Formula	Space group	Case	Method	Remark	Result	measured
Cu1 Ga1 S1 Te1	R3m	uniaxial strain ε = -2% along [0001]	PET-MAD-S 1.6 (machine-learned potential)	-	volume per atom 22.6 Å3/atom	-
Au4 Li1	R3̄m	-1% isotropic strain within the (0001) plane	PBE	-	density of states within about 0.2 eV of the Fermi energy 0.276 states/eV per atom; strain energy per atom 1.591 meV per atom; average in-plane stress (tensile positive) -1.197 GPa	-
Al2 Ga3 In1 P6	P3m1	-	PBEsol	-	ρ_calc 3.707 g/cm3; average nearest-neighbor distance 2.369 Å; a 3.902 Å; c 19.15 Å; mean bond length between the P site and its 4 nearest neighbours 2.392 Å	-
ScInN2	R-3m	+1% biaxial strain in the (10-10) plane	PET-OMAD-S+D3(BJ) (machine-learned potential)	-	minimum optical phonon frequency ω_min at the Γ point (imaginary modes negative) 144.4 cm^-1	-
ordered Ga₀.₇₅Al₀.₂₅N	P4̄m2	-	HSE06@PBE	-	calculated E_gap 3.57 eV	Ga0.75Al0.25N (alloy, amorphous): optical gap = 4.1 eV (film, from transmission cutoff near 300 nm, UV-visible transmission)
B1 C1 O1 Sc1	-	free-standing 2D crystal, same cell size and shape as InBCO	HSE03	-	calculated E_gap 0.99 eV	-
Au1 Co1 La1 Ta1	Amm2	-	PBEsol	-	volume per atom 20.2 Å3/atom	-
Hf2 Ni1 Pt1 Si4	Pm	-	SevenNet-l3i5 (machine-learned potential)	-	volume per atom 16.3 Å3/atom	-
Al1 O6 Sc2 Y1	R3	-	MACE-MPA-0 (machine-learned potential)	-	Hill-averaged shear modulus G_H 77.30 GPa; isotropic Young's modulus in the Voigt–Reuss–Hill (VRH) scheme 201.2 GPa; elastic modulus C11 299.2 GPa; elastic modulus C12 140.1 GPa; elastic modulus C13 101.6 GPa; elastic modulus C33 247.8 GPa	-
Nb1 O4 Zr1	P4̄m2	-	MACE-MPA-0 (machine-learned potential)	without LO-TO splitting	highest Γ-point phonon frequency 566 cm^-1	-
Co3 Fe3 Pd1	R3	-	PBE	-	density of states within about 0.2 eV of the Fermi energy 0.825 states/eV per atom; spin polarisation near the Fermi level -59.49 %; largest single-site spin moment (m_max) 2.640 μB	-
Au3 Pd2	P4/mmm	-	LDA	-	volume per atom 15.7 Å3/atom	-
Hf1 N1 Ta1	Pmn2₁	Pmn21 configuration, 50% heteroatomic pairs	LAK	-	density of states within about 0.4 eV of the Fermi energy 0.238 states/eV per atom	-
ZnHfP2	R3m	at 2 GPa	PBE	-	volume per atom 22.3 Å3/atom	-
cubic BZO	Pm3̄m	+0.8% isotropic strain within the (110) plane	GW (G₀W₀@LDA)	-	calculated direct band gap 4.926 eV	unstrained BaZrO3 (cubic perovskite, Pm-3m): smallest direct gap = 5.3 eV (Γ-Γ)
BCT-zinc(II) oxide	-	uniaxial strain ε = -2.25% along [100]	PBEsol	-	calculated direct band gap 0.712 eV	unstrained ZnO (P63mc): band gap = 3.44 eV (0 K)
Cu2 O10 Se2 Tl1	C2/m	-1.5% isotropic strain within the (001) plane	PBE+U	-	largest single-site spin moment (m_max) 0.369 μB	-
B2 Co1 Pt1	I4̄m2	-	WC	-	density of states within about 0.2 eV of the Fermi energy 0.276 states/eV per atom	-
ordered MgS₀.₅Te₀.₅	P3m1	+1% isotropic strain within the (112̄0) plane	PBE	-	volume per atom 29.3 Å3/atom	-
HfWV2O8	Cmmm	spins alternating (001) planes	PBE	doubtful	density of states within about 0.4 eV of the Fermi energy 0.672 states/eV per atom	-
B3 N2 P1	Imm2	+1.5% shear, axes [001] and [100]	HSE06@PBE	-	calculated E_gap 1.66 eV	-
Cs1 K1 Mg1 S2	P4̄m2	-	PET-OMAD-S (machine-learned potential)	-	minimum optical phonon frequency ω_min at the Γ point (imaginary modes negative) 43.91 cm^-1	-
ilmenite-type lithium tantalate	-	-	r2SCAN	doubtful: it includes the strain energy of another functional's geometry	formation energy from the elements -2.91 eV/atom	LiTaO3 (rhombohedral, R3c): formation enthalpy = -1416 kJ/mol, or -2.935 eV/atom (powder, 298 K, oxide melt solution calorimetry with thermochemical cycle)
titanium monocarbide (TiC)	P6₃/mmc	+2% isotropic strain within the (101̄0) plane	GFN1-xTB (tight binding)	-	volume per atom 11.7 Å3/atom	unstrained TiC (Fm-3m): volume = 10.13 Å³/atom (diffraction)